First-principles data

With r2SCAN+rVV10, we obtain for tetragonal PbLa2HO (space group P4/nmm) a calculated electronic band gap of 0.00 eV.
With r2SCANh, we obtain for Ba24CrHf5O36 (space group P-1) a calculated electronic band gap of 2.01 eV.
Calculations on orthorhombic vanadium oxide V2O5 (space group Pnma) with HSE06 yield a calculated electronic band gap of 3.56 eV. Experimentally, V2O5 (Pmmn) has a band gap of 2.4 eV.
Calculations on rhombohedral Ba2PI (space group R-3m) with HSE06 yield a calculated electronic band gap of 1.98 eV.
Calculations on Y2Si4CN6 (space group P21/c) with HSE06 yield a calculated electronic band gap of 4.35 eV.
Calculations on rhombohedral InSb3O6 (space group R-3) with HSE06 yield a calculated electronic band gap of 3.41 eV.
With r2SCAN, we obtain for YZrFe4 (space group F-43m) a calculated electronic band gap of 0.00 eV.
Calculations on triclinic BiN9 (space group P-1) with G0W0 with spin-orbit coupling yield a calculated electronic band gap of 3.35 eV.
With HSE06, we obtain for walstromite (Ca2BaSi3O9) a calculated electronic band gap of 6.50 eV.
Calculations on B3 MgO with QSGW yield a calculated electronic band gap of 8.44 eV. In the lab, MgO (Fm-3m) shows a band gap of 7.8 eV (direct).
With an optimally tuned hybrid with spin-orbit coupling, we obtain for Sr2ZnMoO6 (space group I4/m) a calculated electronic band gap of 3.96 eV. When Sr2ZnMoO6 (I4/m) is measured, the band gap is 2.7 eV (powder, diffuse reflectance).
Calculations on Na2GeS3 (space group P21/c) with HSE06 yield a calculated electronic band gap of 3.64 eV.